First-principles data

Q: What does evGW0@PBEsol give for BaSr3O8 (space group Fmmm) (ε_[001] = -3%, uniaxial)?
A: The computed E_g (direct) is 5.243 eV.

Q: What does HSEsol give for Hf6HgBi2 (space group P-62m)?
A: The DOS near E_F (about ±0.2 eV) is 0.414 states/eV per atom.

Q: What does DFT (r2SCAN) give for Ba3SrFe2Se9 (space group P3m1) (remark: not the ground state)?
A: The lowest zone-center optical phonon frequency (negative if imaginary) is 20.12 1/cm.

Task: estimate the DFT (PBEsol) result for MgTi3N (space group Pm-3m).
Answer: formation energy -0.81 eV per atom

Task: estimate the LDA (VWN) result for CaZrWO6 (space group P312).
Answer: computed E_g (direct) 3.554 eV

Q: What does r2SCAN+rVV10 give for Ni2AgAl3 (space group P3m1)?
A: The DOS near E_F (about ±0.2 eV) is 0.409 states/eV per atom.

Q: What does DFT (r2SCAN) give for GaB4As3PSb (space group P1) (-2% equibiaxial strain in (100))?
A: The longest center-to-vertex distance in the Sb coordination polyhedron is 2.284 Å and the ε_⊥ (normal to the (100) plane) is 0.846 %.

Task: estimate the DFT (PBEsol) result for Hf2V3Rh (space group R-3m) (remark: without LO-TO splitting).
Answer: highest optical phonon frequency at Γ 349 1/cm

Task: estimate the DFT (r2SCAN) result for AgNi3Al4 (space group P4/mmm).
Answer: DOS near E_F (about ±0.2 eV) 0.323 states/eV per atom, Voigt–Reuss–Hill shear modulus 68.76 GPa, Young's modulus (Voigt–Reuss–Hill average) 180.1 GPa, elastic tensor component C11 201.4 GPa, elastic tensor component C12 134.6 GPa and elastic tensor component C13 136.0 GPa

Q: What does hybrid DFT (HSE06) give for CaCu2S2 (space group P-3m1)?
A: The unit-cell parameter a is 3.933 Å, the cell length c is 6.520 Å, the ρ_calc is 4.397 g/cm3 and the average distance from each atom to its closest neighbor is 2.484 Å.
As measured, it has a = 3.94, c = 6.523 Å (single crystal, single-crystal X-ray diffraction).

Task: estimate the DFT (PBEsol) result for VFe2Pt2 (space group C2/m) (remark: doubtful).
Answer: shortest Fe–neighbor distance in the first coordination shell 2.611 Å and longest center-to-vertex distance in the Fe coordination polyhedron 2.694 Å

Q: What does DFT (PBEsol) give for Au5Cd (space group P-62m)?
A: The volume per atom is 17.5 Å^3/atom.

Q: What does DFT (r2SCAN) give for CoPdN3 (space group R3c) (using the CoPdO3 cell parameters)?
A: The computed energy gap is 0.00 eV.

Q: What does hybrid DFT (HSE06) give for InS (space group I4/mmm)?
A: The computed energy gap is 0.71 eV.
In experiments on InS (β, orthorhombic, Pnnm), the band gap is 2.07 eV (indirect).

Task: estimate the hybrid DFT (HSE06) result for HfTi2Pt4Sb4 (space group C2).
Answer: energy difference ΔE with respect to the I-42m ordered configuration -4.053 meV/atom

Task: estimate the DFT-LDA result for Na3AsS4 (space group I-43m).
Answer: volume per atom 20.3 Å^3/atom

Q: What does HSE06+BSE give for B2Br3I3 (space group Pm)?
A: The binding energy of the lowest zero-momentum exciton is 2.431 eV and the spectral position of the lowest-energy bright exciton is 2.792 eV.

Task: estimate the DFT (r2SCAN) result for Hf6NiGa2 (space group P-62m) (-1.5% uniaxial strain along [0001]).
Answer: mean transverse strain ε_trans 0.390 %

Q: What does DFT (PBEsol) give for Fe2CuAl2Ga (space group I4/mmm)?
A: The net spin moment is 0.03 μB per atom.

Q: What does DFT (r2SCAN) give for RuZrVN2 (space group R3m)?
A: The net spin moment is 0.43 μB per atom.

Task: estimate the DFT (r2SCAN) result for La2ZnSi (space group P4/mmm).
Answer: formation energy -0.49 eV per atom

Q: What does DFT-LDA give for Fe2Ga2Te5 (space group P-3m1) (remark: not the ground state; doubtful)?
A: The formation energy is -0.03 eV per atom.

Q: What does MACE-MPA-0 (machine-learned potential) give for Co2PdSe4 (space group P-1) (atomic ordering with P-1 symmetry)?
A: The incompressibility is 70 GPa.

Task: estimate the DFT (r2SCAN) result for Cr3Si-type Nb3Si (+2.4% equibiaxial strain in (111)).
Answer: volume per atom 16.9 Å^3/atom
In experiments on unstrained Nb3Si (Pm-3m), the volume is 18.79 Å³/atom (diffraction).